First-principles data

We ran hybrid DFT (HSE06) on LaLuV₂O₈ (space group I4̄m2) (biaxially strained by +1% in the (001) plane) and found that its computed energy band gap is 4.65 eV. When wurtzite zinc telluride (biaxially strained by +2% in the (112̄0) plane) is calculated with DD-RSH-CAM, the computed energy band gap is 2.20 eV. Experimentally, ZnTe (P63mc) has a band gap of 2.3 eV (nanostructure, micro-photoluminescence of single nanowires at room temperature). We ran hybrid DFT (HSE06) on Li2MgCl4 (space group Cmmm) and found that its computed energy band gap is 7.30 eV. We ran HSE06+D3 on tellurium disulfide (TeS₂) (space group R3̄m) (uniaxial [112̄0] strain of +3.6%, laterally clamped) and found that its computed energy band gap is 0.47 eV. We ran sX-LDA on thallium hexafluoroantimonate (TlSbF₆) (space group C2/m) (biaxially strained by -1% in the (001) plane) and found that its computed energy band gap is 4.84 eV. When VAg (space group Pmma) is calculated with DFT (r2SCAN), the computed energy band gap is 0.00 eV. We ran hybrid DFT (HSE06) on BaPbTe2 (space group R-3m) (on the lattice of SrPbTe2) and found that its computed energy band gap is 2.22 eV. We ran DFT (PBEsol) on cesium lead iodide (CsPbI₃) (space group Cmcm) and found that its computed energy band gap is 2.26 eV. We ran DD-r2SCANH on ceria (CeO2) (space group Fm-3m) (+0.5% biaxial strain in the (111) plane) and found that its computed energy band gap is 3.27 eV. Experimentally, unstrained CeO2 (cubic, Fm-3m) has a band gap of 3.2 eV. We ran HSE12s on V2Rh3Ir3 (space group P-6m2) and found that its computed energy band gap is 0.00 eV. When hcp titanium ([112̄0]–[11̄00] shear strain: +3%) is calculated with hybrid DFT (HSE06), the computed energy band gap is 0.00 eV. When unstrained Ti (P63/mmc) is measured, the band gap is 0 eV (a metal, no gap). When In₂C₃N₆ (space group R32) is calculated with TPSSh, the computed energy band gap is 2.88 eV.